Calculated properties

BLYP run on AlB2-type hafnium diboride finished: bulk modulus B0 = 233 GPa; vs experiment: bulk modulus 282 GPa (powder, radial X-ray diffraction under pressure)
OFR2 run on rock-salt hafnium monocarbide finished: bulk modulus B0 = 249 GPa; vs experiment: bulk modulus 243 GPa (rock salt, single crystal, from measured single-crystal elastic constants)
LAK, Reuss's bound, as under hydrostatic pressure run on 1T-titanium diselenide finished: bulk modulus B0 = 24 GPa
PBEsol, Reuss's bound at 300 K, on the crystal relaxed again in that run on Ti2GaN (P63/mmc) finished: bulk modulus B0 = 164 GPa; vs experiment: bulk modulus 189 GPa (hexagonal, fit to compression data up to about 50 GPa)
PBE, Reuss's bound, as under hydrostatic pressure run on rhodochrosite (MnCO3) (R-3c) finished: bulk modulus B0 = 90 GPa; vs experiment: bulk modulus 107 GPa
DFT-PBE run on alpha-lithium iridate finished: bulk modulus B0 = 119 GPa; vs experiment: bulk modulus 106 GPa (single crystal, synchrotron single-crystal XRD to 3.8 GPa)
vdW-DF3-opt2 run on Mn3Sn (P63/mmc) finished: bulk modulus B0 = 128 GPa; vs experiment: bulk modulus 64.5 GPa (hexagonal kagome, antiferromagnetic, single crystal, 300 K, resonant ultrasound spectroscopy)
revPBE+D3 run on Be3Al2Si6O18 (P6/mcc) finished: bulk modulus B0 = 172 GPa; vs experiment: bulk modulus 170 GPa (beryl, single crystal, isothermal, single-crystal XRD compression)
HSE06+D3 run on zinc(II) selenide finished: bulk modulus B0 = 69 GPa; vs experiment: bulk modulus 62.5 GPa
revPBE+D3 run on lead germanate (P3) (remark: D3 may have made this false) finished: bulk modulus B0 = 39 GPa; vs experiment: bulk modulus 39.44 GPa (trigonal, single crystal, 298 K, Hill average of single-crystal constants, adiabatic, resonance)
vdW-DF3-opt2 run on CaFeSi2O6 (C2/c) finished: bulk modulus B0 = 123 GPa; vs experiment: bulk modulus 118 GPa (hedenbergite, adiabatic)
revPBE run on rock-salt samarium monotelluride (Fm-3m), 4f in valence finished: bulk modulus B0 = 31 GPa; vs experiment: bulk modulus 40 GPa
LDA, Reuss's bound, as under hydrostatic pressure run on paraelectric antimony sulfide iodide (Pnma) finished: bulk modulus B0 = 24 GPa
rev-vdW-DF2 run on cadmium silicon phosphide (I-42d) finished: bulk modulus B0 = 78 GPa; vs experiment: bulk modulus 97 GPa (chalcopyrite)
PBE+D3 run on slaked lime (P-3m1) finished: bulk modulus B0 = 39 GPa; vs experiment: bulk modulus 32.2 GPa (single crystal, Brillouin scattering)
optB86b-vdW run on ZrSi2 (Cmcm) finished: bulk modulus B0 = 129 GPa
r2SCAN0 run on Sr(NO3)2 (Pa-3) finished: bulk modulus B0 = 37 GPa; vs experiment: bulk modulus 33.66 GPa (293 K, from ultrasonic elastic constants)
r2SCANh run on dicalcium nitride (R-3m) finished: bulk modulus B0 = 37 GPa; vs experiment: bulk modulus 45 GPa (synchrotron powder XRD in a diamond-anvil cell at room temperature)
r2SCANh run on potassium tetracyanocadmate (Fd-3m) finished: bulk modulus B0 = 17 GPa
AM05 run on CeNiC2 (Amm2) finished: bulk modulus B0 = 169 GPa
vdW-DF2 run on Ti2InC (P63/mmc) finished: bulk modulus B0 = 109 GPa; vs experiment: bulk modulus 148 GPa (211 MAX phase, hexagonal, powder, 300 K, high-pressure synchrotron XRD in DAC)
r2SCANh, Reuss's bound, as under hydrostatic pressure run on layered LCO (R-3m) finished: bulk modulus B0 = 163 GPa; vs experiment: bulk modulus 149.2 GPa
LAK run on ammonium chloride phase III finished: bulk modulus B0 = 30 GPa; vs experiment: NH4Cl (solid, Pm-3m): bulk modulus 19.1 GPa (single crystal, 298 K, from single-crystal elastic constants, cubic)
optB88-vdW run on Be2C (Fm-3m) finished: bulk modulus B0 = 204 GPa
DFT-HSE06 run on AgAuTe4 (P2/c) finished: bulk modulus B0 = 29 GPa; vs experiment: bulk modulus 41.1 GPa (low-pressure monoclinic P2/c, single crystal, 300 K, high-pressure XRD)
vdW-DF2 run on BaMn2P2 (I4/mmm) finished: bulk modulus B0 = 49 GPa
B3LYP, Reuss's bound, as under hydrostatic pressure run on BaFeSi4O10 (P4/ncc) finished: bulk modulus B0 = 79 GPa; vs experiment: bulk modulus 62 GPa (gillespite I (tetragonal), single crystal, isothermal, static compression)
r2SCAN0 run on NaCl-type barium sulphide finished: bulk modulus B0 = 46 GPa; vs experiment: bulk modulus 55.6 GPa
optB88-vdW run on potassium magnesium carbonate (R-3m) finished: bulk modulus B0 = 65 GPa; vs experiment: bulk modulus 57 GPa (single crystal, synchrotron single-crystal XRD in a diamond-anvil cell)
DFT (LDA) run on AlB2-type titanium diboride finished: bulk modulus B0 = 280 GPa; vs experiment: bulk modulus 246 GPa (ceramic, average over several tests, plate impact tests)
LAK run on lanthanum zirconate pyrochlore finished: bulk modulus B0 = 165 GPa; vs experiment: bulk modulus 168 GPa (powder, synchrotron XRD in a diamond anvil cell)
vdW-DF-cx run on zircon-type ZrSiO4 finished: bulk modulus B0 = 220 GPa; vs experiment: bulk modulus 224.5 GPa (single crystal, isothermal)